With DFT-r2SCAN, we obtain for ZnAl2Si4P2S (space group R3m) a calculated minimum direct band gap of 1.59 eV. With DFT-r2SCAN, we obtain for 3R-LaCuO2 (temperature: 300) a c-axis κ_lat at 300 K from first-principles Boltzmann transport (r²SCAN) of 20.30 W/mK. With DFT-r2SCAN, we obtain for cubic Si2O3Cl2 (space group I213) a calculated band gap of 6.5 eV. Calculations on Ga3AsS3 (space group Pmn21) with r²SCAN+rVV10 yield a κ_L along a at 300 K (BTE, r2SCAN) of 18.27 W/mK, a b-axis lattice thermal conductivity at 300 K from the Boltzmann transport equation with r2SCAN of 4.76 W/mK, a c-axis κ_lat at 300 K from first-principles Boltzmann transport (r²SCAN) of 9.09 W/mK, a Λ_50 at 300 K (phonon BTE, r2SCAN) of 88.1 nm, a direction-averaged phonon thermal conductivity of the isotopically pure crystal at 300 K from the Boltzmann transport equation with r2SCAN of 10.87 W/mK and a relative weight of four-phonon processes in the scattering of heat-conducting phonons at 300 K (r2SCAN Boltzmann transport) of 12.3 %. With DFT-HSE06, we obtain for tetragonal HgGaAlGeAs4 (space group P-421m) a calculated band gap of 0.9 eV. With r²SCAN+rVV10, we obtain for tetragonal germanium(IV) sulfide (space group P42/nmc) a ΔH_f of -0.4 eV per atom. As measured, GeS2 (P21/c) has a formation enthalpy of -125 kJ/mol (at 298 K, by fluorine bomb calorimetry). With r²SCAN+rVV10, we obtain for the (100) facet of tetragonal V7SbO20 (space group P4/n) a surface energy of 0.7 J/m2. With DFT-r2SCAN, we obtain for tetragonal La8NiRh5 (space group I-4) a fraction of the positive contribution to thermal expansion canceled by modes with negative Grüneisen parameters at 300 K (r2SCAN) of 0.00 %, a r2SCAN full-QHA average linear CTE at 300 K of 13.4 ppm/K and a r2SCAN mismatch in average coefficient of linear thermal expansion over 300–1000 K against a target of 8 × 10⁻⁶/K of 4.7 ppm/K. Calculations on orthorhombic chromium niobate (space group Pbcn) with r²SCAN+U yield a mass density of 5.46 g/cc and an E_hull (compound itself excluded from the hull) of -15 meV atom⁻¹. With DD-r²SCANH with spin-orbit coupling, we obtain for rhombohedral CsRu(CN)3 (space group R3m) a calculated band gap of 4.7 eV. With r²SCAN with the gap of HSE06, with independent particles, we obtain for Ca2AgAuTi4O12 (space group P42/nmc) a k_film(633 nm) of 0.07 and a film RI at 633 nm of 2.60. Calculations on rhombohedral MgZrN2 (space group R-3m) with DFT-r2SCAN yield an average volume per atom of 11 Å^3/atom. With first-order quasi-harmonic phonons in HSE06 (with r²SCAN's k-mesh correction), we obtain for orthorhombic GaSiPN4 (space group I212121) a highest linear CTE in any direction at 300 K from HSE06 of 2.1 ppm/K and a largest absolute eigenvalue of the HSE06 thermal expansion tensor α_ij at 300 K of 2.1 ppm/K. Calculations on orthorhombic tungsten disilicide (space group Fddd) (temperature: 300) with Boltzmann equation in PET-MAD, on a structure that the potential relaxed and DFT didn't yield a mean relative phonon linewidth at 300 K (BTE, machine-learning potential) of 0.55 %, an off-diagonal share of the lattice thermal conductivity at 300 K in an MLIP-based BTE calculation of 3.05 %, a τ_4ph⁻¹/τ_tot⁻¹ for heat-carrying phonons at T = 300 K (machine-learned potential, Boltzmann equation) of 1.9 % and a MLIP-BTE mean free path Λ_50 at 50% thermal conductivity accumulation at 300 K of 55.2 nm. With DFT-r2SCAN, we obtain for millerite (nickel monosulfide) (space group R3m) a compression modulus of 75 GPa. In the lab, NiS (R3m) shows a bulk modulus of 111 GPa (single crystal, single-crystal X-ray diffraction to 34.7 GPa). With r²SCAN+rVV10, we obtain for Rb2Li2Mg3H3F7 (space group I4mm) a mass density of 3.29 g/cc, an E_hull (compound itself excluded from the hull) of 31 meV atom⁻¹ and a cohesive energy per atom of 3.96 eV per atom. Calculations on orthorhombic V2SiSe4 (space group Pnma) (temperature: 300) with DFT-r2SCAN yield a relative weight of four-phonon processes in the scattering of heat-conducting phonons at 300 K (r2SCAN Boltzmann transport) of 4.0 % and a Λ_50 at 300 K (phonon BTE, r2SCAN) of 74.6 nm. With r²SCAN, for one domain at 0 K, we obtain for rhombohedral Rb6BaSnNb6O21 (space group R3) a magnitude of d_33 along [001] of 9.9 pC/N. With r²SCAN+U, we obtain for wolframite-type manganese molybdate a calculated band gap of 1.8 eV. Calculations on tetragonal BaZn2Ga2 (space group I4/mmm) with DFT-PBEsol yield a mass density of 6.39 g/cc, an E_hull (compound itself excluded from the hull) of 12 meV atom⁻¹ and a density of states at the Fermi level of 0.43 per eV per atom. With r²SCAN+rVV10, we obtain for the (001) facet of tetragonal Y2RhIrTe2 (space group I-42d) a surface energy of 1.3 J/m2. Calculations on monoclinic MgZn4InAlO8 (space group P21/c) with DFT-HSE06 yield a calculated minimum direct band gap of 3.05 eV. With DFT-r2SCAN, we obtain for tetragonal Cu2InBSe4 (space group I-4) an average volume per atom of 21 Å^3/atom. With r²SCAN, for the best-conducting or the mean polarisation, we obtain for cubic RbBa3Ca12Nb16O48 (space group Fm-3) (wavelength: 633, thickness: 10) an energy of the first plasmon for the polarisation of highest conductivity or averaged over polarisations of 2.07 eV. Calculations on Sn2GeTe3 (space group P31) with phonons at Γ and the response to a field (r²SCAN) yield an ε_s (AMSET input) of 84.4 and a ħω_po of 16 meV. Calculations on orthorhombic Na2CdGeO4 (space group Pmn21) with DFT-HSE06 yield a calculated minimum direct band gap of 3.74 eV, a mass density of 4.21 g/cc and an E_hull (compound itself excluded from the hull) of -12 meV atom⁻¹. With DFT-r2SCAN, we obtain for hexagonal ZnMn3O7 (space group P63) a ΔH_f of -1.9 eV per atom. With DFT-r2SCAN, we obtain for the (114) facet of tetragonal Ti2Ru4BeSi (space group I41/amd) a surface energy of 2.6 J/m2. With DFT-r2SCAN, we obtain for tetragonal yttrium oxyfluoride (space group P4/nmm) a mass density of 5.14 g/cc, an E_hull (compound itself excluded from the hull) of 17 meV atom⁻¹ and a cohesive energy per atom of 6.81 eV per atom. In experiments on YOF (rhombohedral, R-3m), the density is 5.23 g/cm³ (powder, X-ray density, X-ray diffraction). Calculations on RhPS (space group Pbca) with r²SCAN+rVV10 yield a mass density of 6.03 g/cc, an E_hull (compound itself excluded from the hull) of 32 meV atom⁻¹ and a cohesive energy per atom of 5.01 eV per atom. In the lab, RhPS (pyrite type) shows a density of 6.14 g/cm³ (298 K, X-ray density). With DFT-HSE06, we obtain for SrPtO2 (space group Pmmm) a calculated band gap of 2.4 eV. With r²SCAN+rVV10, we obtain for karrooite (magnesium dititanate) a compression modulus of 181 GPa. As measured, MgTi2O5 (Cmcm) has a bulk modulus of 158 GPa (karrooite (pseudobrookite type), disordered cations, K' fixed at 4, high-pressure X-ray diffraction).